Computed values

Experimentally, unstrained Nb2N (hexagonal, P63/mmc) has a band gap of 0 eV (a metal, no gap).
Task: estimate the WC result for beta-Nb2N (P-31m) (-3.6% biaxial strain in the (0001) plane).
Answer: calculated energy gap 0.00 eV

Q: What does GGA-PBE give for NbWS₄ (P6̄m2) (+4.5% biaxial (0001) strain at constant perpendicular cell length)?
A: The calculated energy gap is 0.00 eV.

Q: What does GGA-PBEsol give for ordered MnS₀.₅Se₀.₅ (C2/m) (under uniaxial strain of -0.8% in the [001] direction)?
A: The calculated energy gap is 0.24 eV.

Task: estimate the GGA-PBE result for BaSnZr2O6 (Pmm2) (-3.6% biaxial strain in the (010) plane).
Answer: calculated energy gap 2.79 eV

Q: What does GGA-PBE give for KLaTi₂Se₆ (P4/mmm) (cell parameters taken from KLaHf₂Se₆)?
A: The calculated energy gap is 0.00 eV.

Experimentally, W0.75Mo0.25S2 (alloy, P63/mmc) has a band gap of 2.27 eV (1 layer, 300 K, scanning tunnelling spectroscopy).
Q: What does GFN1-xTB (tight binding) give for ordered W₀.₇₅Mo₀.₂₅S₂ (P6̄m2) (pressure: 3 GPa)?
A: The calculated energy gap is 1.02 eV.

Q: What does PBE+D3(BJ) give for HfZrSi₂O₈ (Pmm2) (cell parameters taken from HfZrTi₂O₈)?
A: The calculated energy gap is 1.23 eV.

When MnPS3 (C2/m) is measured, the band gap is 3.0 eV.
Q: What does HSE03 give for MnPS₃ (C2/m)?
A: The calculated energy gap is 2.45 eV.

Q: What does DFT-LDA give for a nanosheet of SnO (+4% in-plane biaxial strain)?
A: The calculated energy gap is 2.34 eV.

Task: estimate the r²SCAN result for LaCoAl₄ (Pmma).
Answer: calculated energy gap 0.00 eV

Q: What does GGA-PBEsol give for a nanosheet of SnBiSbTe₄?
A: The calculated energy gap is 0.64 eV.

Task: estimate the PBE0 result for PbCd₅S₂Se₄ (Cm) (under uniaxial strain of -1.5% in the [010] direction).
Answer: calculated energy gap 2.18 eV

Task: estimate the GGA-PBEsol result for ScGaAl₂N₄ (Pm) (ε_biax = +3% in the (010) plane).
Answer: calculated energy gap 2.75 eV

Task: estimate the revPBE+D3(BJ) result for Mg₂Cd₄Se₃Te₃ (P3m1) (under uniaxial strain of -0.8% in the [112̄0] direction).
Answer: calculated energy gap 0.58 eV

When unstrained GeO2 (rutile, P42/mnm) is measured, the band gap is 4.68 eV.
Task: estimate the WC result for rutile GeO₂ (under uniaxial strain of -3.6% in the [001] direction).
Answer: calculated energy gap 1.94 eV

As measured, unstrained Ti5Ge3 (P63/mcm) has a band gap of 0 eV (metallic, no gap).
Task: estimate the GGA-PBEsol result for Ti₅Ge₃ (P6₃/mcm) (-3% biaxial (112̄0) strain at constant perpendicular cell length).
Answer: calculated energy gap 0.00 eV

Q: What does GGA-PBEsol give for Fe₂CoPd (P6̄m2)?
A: The calculated energy gap is 0.00 eV.

Q: What does WC give for ordered Sn₀.₅Ge₀.₅O₂ (P2/c) (ε_biax = -1% in the (001) plane)?
A: The calculated energy gap is 1.11 eV.

Q: What does HSE06@PBE give for Li₈PbO₆ (R3̄) (applied [11̄00]–[0001] shear of +4.5%)?
A: The calculated energy gap is 4.01 eV.

Q: What does GGA-PBE give for ZnZrBr₆ (R3̄)?
A: The calculated energy gap is 1.76 eV.

Q: What does DFT-LDA give for Na2V3Cl8 (R-3m) (remark: not the ground state)?
A: The calculated energy gap is 0.81 eV.

In the lab, MgO (Fm-3m) shows a band gap of 7.7 eV (rock salt).
Q: What does GW (G0W0@PBE) give for B1 MgO?
A: The calculated energy gap is 6.90 eV.

Task: estimate the GGA-PBE result for ZrGeSiO₆ (P2).
Answer: calculated energy gap 4.48 eV

When ScPO4 (I41/amd) is measured, the optical gap is 7.5 eV (powder, exciton peak in VUV luminescence excitation spectrum).
Task: estimate the HSE result for zircon-type ScPO₄.
Answer: calculated energy gap 6.79 eV

Task: estimate the HSE result for InGaAl₂As₃Sb (P2₁) (pressure: 6 GPa).
Answer: calculated energy gap 1.61 eV

Q: What does r2SCAN+D3(BJ)-ATM give for NbSe₂Br₂ (C2/m) (ε_biax = +3.6% in the (001) plane)?
A: The calculated energy gap is 0.80 eV.

Task: estimate the HSE result for YScAlN₃ (Imm2).
Answer: calculated energy gap 1.60 eV

Task: estimate the MS2 result for Zn5HgSe2Te4 (P3m1).
Answer: calculated energy gap 0.00 eV

Measurements on unstrained SiC (4H, P63mc) find a band gap of 3.1 eV (298 K).
Task: estimate the PBE0 result for 4H-SiC (P6₃mc) (-2.4% biaxial (0001) strain at constant perpendicular cell length).
Answer: calculated energy gap 3.95 eV

Task: estimate the PW91 result for RhCo₃ (Cmc2₁).
Answer: calculated energy gap 0.00 eV

Task: estimate the r²SCAN result for ordered Sc₀.₅Al₀.₅N (P3m1) (+3% biaxial (0001) strain at constant perpendicular cell length).
Answer: calculated energy gap 3.42 eV

Task: estimate the PBE0@PBE result for Na2Pb2Cl3I3 (P-4m2) (at 1 GPa).
Answer: calculated energy gap 3.19 eV